Simulation summary

| Crystal | Symmetry | Theory | G-modulus [GPa] | Modulus of elasticity [GPa] | expt. |
|---|---|---|---|---|---|
| Zn3SiAs2Se2 | P-4m2 | r²SCAN+rVV10 | 37 | 96 | - |
| monoclinic In3CsS5 | No. 14 | r²SCAN+rVV10 | 10 | 26 | - |
| monoclinic GaInK2S4 | No. 15 | r2SCAN | 15 | 37 | - |
| monoclinic Li5CuP2O8 | No. 11 | r²SCAN+U | 42 | 107 | - |
| Mo4BS8Cl3 | P-6 | r²SCAN+rVV10 | 20 | 50 | - |
| cubic CoSbSe | No. 198 | r²SCAN+rVV10 | 88 | 210 | - |
| cubic Sn2Na2S3 | No. 199 | r²SCAN+rVV10 | 10 | 26 | - |
| tetragonal Ti4Al3Cs4BO16 | No. 121 | r2SCAN | 37 | 99 | - |
| trigonal Sn2MgSb3 | No. 164 | r2SCAN | 20 | 54 | - |
| orthorhombic Si2ON2 | No. 44 | r2SCAN | 95 | 227 | Si2ON2 (Cmc21): shear modulus = 90.6 GPa (polycrystal, 100% dense, ultrasonic pulse-echo overlap and resonance), Young's modulus = 216.5 GPa (polycrystal, 100% dense, ultrasonic pulse-echo overlap and resonance) |
| Fe3GeTe2 | P63/mmc | r2SCAN | 17 | 44 | - |
| orthorhombic GaSr7Ba4Sb9 | No. 45 | r²SCAN+rVV10 | 18 | 45 | - |
| hexagonal CuTaSi | No. 189 | r2SCAN | 65 | 175 | - |
| SrBiFeTiO6 | Pc | r²SCAN+U | 64.9 | 167 | - |
| tetragonal Al2CuRe | No. 123 | r2SCAN | 97 | 249 | - |
| rhombohedral CoBe2CuO4 | No. 160 | r²SCAN+U | 102 | 264 | - |